[DFT (PBEsol)] NbPd2Au (space group R-3m): E_f = -0.20 eV per atom
[r2SCAN meta-GGA] intermetallic Ta2Ag3 (space group I4/mmm): average volume per atom = 17.3 Å3/atom
[rev-vdW-DF2] Ge2TiSe2Te2 (space group C2/m) (remark: doubtful: the cell's symmetry or starting geometry may have kept it from a lower structure): E_f = -0.29 eV per atom
[rVV10] C3H6N10O3 (space group P1), at 6 GPa: calculated lowest direct bandgap = 1.378 eV
[DFT (PBEsol)] orthorhombic palladium monogermanide, at 7.5 GPa: average volume per atom = 15.1 Å3/atom [experimental value: PdGe (Pnma) at ambient pressure: volume 15.75 Å³/atom (diffraction)]
[r2SCAN meta-GGA] γ''-NbNi3, +1.5% biaxial strain in the (001) plane: average volume per atom = 12.2 Å3/atom [experimental value: unstrained NbNi3 (I4/mmm): volume 12.14 Å³/atom (diffraction)]
[r2SCAN meta-GGA] Mg3Ni2PdGa3 (space group P-6), -1% uniaxial strain along [11-20]: density of states within about 0.2 eV of the Fermi energy = 0.424 states/eV per atom, uniaxial tensile stress (negative in compression) = -1.092 GPa
[DFT (PBEsol)] TlHBr2 (space group I4/mcm), +3% shear strain between [110] and [001]: CBM effective mass = 0.27 m_e
[DFT (PBEsol)] Ta2ZnC (tantalum zinc carbide) (space group R-3m): average volume per atom = 14.0 Å3/atom
[BEEF-vdW] Fe2NiB (iron nickel boride) (space group I-4): calculated Eg = 0.00 eV
[DFT (PBEsol)] PdPt2AgO6 (palladium platinum silver oxide) (space group Cmmm), +0.8% biaxial strain in the (001) plane: density of states within about 0.2 eV of the Fermi energy = 0.375 states/eV per atom, energy difference ΔE with respect to the unstrained lattice = 1.439 meV per atom, direction-averaged in-plane stress σip (positive for tension) = 2.676 GPa
[DFT-LDA] C7H6N4Te3 (space group P-1): harmonic average of the effective mass of holes over crystal directions = 1.459 m_e
[DFT-LDA] MnCo2Al3 (space group I4/mmm): net magnetic moment μ = 0.23 μB per atom
[HSE06 hybrid DFT] intermetallic Nb3Au (space group Pm-3n), +3% biaxial strain in the (111) plane: calculated Eg = 0.00 eV [experimental value: unstrained Nb3Au (A15, Pm-3n): band gap 0 eV (a metal, no gap)]
[DFT-LDA] Sc2AlBN4 (space group Pm): harmonic average of the effective mass of holes over crystal directions = 0.650 m_e
[PET-OMAD-S (machine-learned potential)] CaAuAs (calcium gold arsenide) (space group P4/nmm) (remark: without LO-TO splitting): top zone-centre optical mode = 195 cm⁻¹
[DFT (PBEsol)] Cr9Ir (space group C2/m) (remark: doubtful): net magnetic moment μ = 0.18 μB per atom
[MN15-L] Cr5Si (chromium silicide) (space group Cmmm): density of states within about 0.2 eV of the Fermi energy = 0.403 states/eV per atom
[HSE06 hybrid DFT] YSc2Ge4 (yttrium scandium germanide) (space group Immm): average volume per atom = 19.9 Å3/atom
[SevenNet-0 (machine-learned potential)] FePTe4 (space group C2/m) (remark: doubtful: it includes the strain energy of another functional's geometry): E_f = -0.04 eV per atom
[DFT (PBEsol)] Sr5Te4Se (space group C2/m): E_f = -1.79 eV per atom
[rVV10] C14H8Hg2I4S6 (space group P-1), +0.75% biaxial strain in the (001) plane: CBM effective mass = 1.98 m_e
[DFT (PBEsol)] intermetallic YRu3AlSn (space group P63/mmc), +2.4% biaxial strain in the (0001) plane: average volume per atom = 18.4 Å3/atom
[r2SCAN meta-GGA] Sc3Cd2In (space group P4/mmm): incompressibility = 74 GPa